Simulation summary

Q: What does r²SCAN give for ZnNa2GeO4 (space group Pc, monoclinic)?
A: The magnetic moment per atom is 0.00 μB per atom.

Q: What does r²SCAN give for GaBe2CuSe4 (space group I-42m, tetragonal)?
A: The magnetic moment per atom is 0.00 μB per atom.

Task: estimate the r2SCAN+rVV10 result for Se2I2 (space group Aea2, orthorhombic).
Answer: magnetic moment per atom 0.00 μB per atom

Task: estimate the r2SCAN+U result for Cr2SrO7 (space group P42/nmc, tetragonal).
Answer: magnetic moment per atom 0.00 μB per atom

Task: estimate the GGA-PBEsol result for TiRe (space group Pm-3m).
Answer: magnetic moment per atom 0.00 μB per atom

Q: What does r²SCAN give for Ca2Sr2As2O (space group I4/mmm, tetragonal)?
A: The magnetic moment per atom is 0.00 μB per atom.

Q: What does r²SCAN give for SnNiMgO4 (space group P4122, tetragonal)?
A: The magnetic moment per atom is 0.00 μB per atom.

Task: estimate the r²SCAN result for BeCaSi2As4 (space group I-4, tetragonal).
Answer: magnetic moment per atom 0.00 μB per atom

Task: estimate the HSE result for BaIn4Se7 (space group Pmn21).
Answer: magnetic moment per atom 0.00 μB per atom

Task: estimate the r²SCAN result for AuGdTe2 (space group P-421m, tetragonal) (remark: the magnetic order is undecided).
Answer: magnetic moment per atom 0.00 μB per atom

Task: estimate the r²SCAN result for CaLaGe2 (space group Amm2).
Answer: magnetic moment per atom 0.00 μB per atom

Q: What does r2SCAN+rVV10 give for Ho4InS2 (space group Cmcm) (remark: 4f moments left out)?
A: The magnetic moment per atom is 0.00 μB per atom.

Q: What does r²SCAN give for ScRbTe2 (space group R-3m, rhombohedral)?
A: The magnetic moment per atom is 0.00 μB per atom.

Q: What does r²SCAN give for Fe3LaBa2O9 (space group P-3m1, trigonal)?
A: The magnetic moment per atom is 0.00 μB per atom.

Q: What does r2SCAN+U give for MgTi3O6 (space group R-3)?
A: The magnetic moment per atom is 0.00 μB per atom.

Task: estimate the optB86b-vdW result for PaCl5 (space group C2/c).
Answer: magnetic moment per atom 0.00 μB per atom

Q: What does r²SCAN give for Sr3N2 (space group R-3c, rhombohedral)?
A: The magnetic moment per atom is 0.00 μB per atom.

Q: What does r²SCAN give for GaBeTa4 (space group P4/mcc, tetragonal)?
A: The magnetic moment per atom is 0.00 μB per atom.

Task: estimate the r²SCAN result for CoTi4Sb2 (space group I4/mcm, tetragonal) (remark: the magnetic order is undecided).
Answer: magnetic moment per atom 0.00 μB per atom

Q: What does r2SCAN+D4 give for MoBrCl3 (space group C2/m, monoclinic) (remark: the magnetic order is undecided)?
A: The magnetic moment per atom is 0.20 μB per atom.

Q: What does r2SCAN+rVV10 give for NaCl-type YP?
A: The magnetic moment per atom is 0.00 μB per atom.

Q: What does r2SCAN+rVV10 give for ordered Mg0.5Hg0.5PbAs2 (space group I-4, tetragonal)?
A: The magnetic moment per atom is 0.00 μB per atom.

Task: estimate the r²SCAN result for layered CoLiO2 (space group R-3m, rhombohedral).
Answer: magnetic moment per atom 0.00 μB per atom

Task: estimate the r²SCAN result for Ga2CaO4 (space group C2, monoclinic).
Answer: magnetic moment per atom 0.00 μB per atom

Task: estimate the r²SCAN result for Co2SrGe2 (space group I4/mmm, tetragonal).
Answer: magnetic moment per atom 0.00 μB per atom

Measurements on MnSb2O6 (P-31m) find a saturation moment per atom of 0.5444 μB (powder, in a saturating field, 2.4 K, pulsed-field magnetisation up to 25 T).
Q: What does HSE give for PbSb2O6-type MnSb2O6?
A: The magnetic moment per atom is 0.00 μB per atom.

Task: estimate the r2SCAN+U result for MoVFeO7 (space group P-1, triclinic).
Answer: magnetic moment per atom 0.00 μB per atom

Q: What does r2SCAN+rVV10 give for orthorhombic SiAs2 (space group Pbam, orthorhombic)?
A: The magnetic moment per atom is 0.00 μB per atom.

Q: What does r²SCAN give for Dy6InS4 (space group Cmcm) (remark: 4f moments left out)?
A: The magnetic moment per atom is 0.00 μB per atom.

Task: estimate the r²SCAN result for NiCu2O3 (space group Pmmn, orthorhombic).
Answer: magnetic moment per atom 0.00 μB per atom

Q: What does r²SCAN give for Ga2Fe6N (space group P4/mmm, tetragonal)?
A: The magnetic moment per atom is 0.62 μB per atom.

Q: What does r2SCAN+rVV10 give for CrF3 (space group R-3c, rhombohedral)?
A: The magnetic moment per atom is 0.00 μB per atom.